Task: estimate the B3LYP result for ordered Hf0.5Ti0.5O2 (#113).
Answer: computed bandgap 4.02 eV
When Hf0.5Ti0.5O2 (orthorhombic, Pbcn) is measured, the optical gap is 3.42 eV (nanostructure, nanocrystalline sputtered film, allowed indirect transition, optical transmission).

Q: What does r2SCAN+rVV10 give for ordered W0.5Mo0.5OS (#187)?
A: The computed bandgap is 0.00 eV.

Task: estimate the PBEsol result for Ni9Fe2Mn (#164).
Answer: computed bandgap 0.00 eV

Q: What does PBEsol give for In2CuAgPt4 (#123) (-4.5% [110] uniaxial strain)?
A: The computed bandgap is 0.00 eV.

Task: estimate the HSE06@PBE result for a 2D slab of ordered W0.75Mo0.25S2.
Answer: computed bandgap 2.38 eV

Q: What does PBE give for InAg6Si (#123)?
A: The computed bandgap is 0.00 eV.

Q: What does r2SCAN give for Ta2HfV2C5 (#71) (-0.8% (010) biaxial strain)?
A: The computed bandgap is 0.00 eV.

Task: estimate the AM05 result for GaAl2N3 (P3m1).
Answer: computed bandgap 2.72 eV
When GaAl2N3 (alloy, P63mc) is measured, the band gap is 4.87 eV (film, optical transmittance and reflectance).

Task: estimate the HSE06@PBE result for Ga5InN6 (#8).
Answer: computed bandgap 2.48 eV

Q: What does HSE06@PBE give for ordered GeS0.5Se0.5 (#11) (sheared by +1.5% between the [100] and [010] axes) (remark: doubtful: the step to a band edge, which was taken from another method's bands, may not hold here)?
A: The computed bandgap is 1.42 eV.
As measured, unstrained GeS0.5Se0.5 (alloy, Pnma) has a band gap of 1.38 eV (polarised absorption and photoreflectance).

Task: estimate the LAK result for GeSb2S4 (#119) (constrained to the GeSb2Se4 lattice).
Answer: computed bandgap 0.23 eV

Task: estimate the HSEsol result for Ba3SrTa2O9 (P-3m1) (+1.6% biaxial strain in the (11-20) plane, other dimensions held).
Answer: computed bandgap 4.94 eV

Q: What does HSE06@PBE give for SnCSi2O8 (Pmmm)?
A: The computed bandgap is 2.18 eV.

Q: What does LDA give for SnCdO2 (#99)?
A: The computed bandgap is 0.33 eV.

Task: estimate the PBE0@PBE result for ordered MoS1.5Se0.5 (#156) (+3.6% strain along the [11-20] axis, no transverse cell relaxation).
Answer: computed bandgap 1.69 eV
In the lab, MoS1.5Se0.5 (alloy, P63/mmc) shows an optical gap of 1.79 eV (1 layer, photoluminescence).

Task: estimate the PBE+D3(BJ) result for 14H-silicon carbide (+0.8% (0001) biaxial strain).
Answer: computed bandgap 1.78 eV
In the lab, unstrained SiC (6H, P63mc) shows a band gap of 3.0 eV (298 K).